With PBEsol, Reuss's bound at 300 K, we obtain for L12 scandium trialuminide a Reuss-averaged bulk modulus at 300 K (PBEsol) of 87 GPa. Experimentally, ScAl3 (Pm-3m) has a bulk modulus of 91.5 GPa (L12 ordered cubic, 298 K).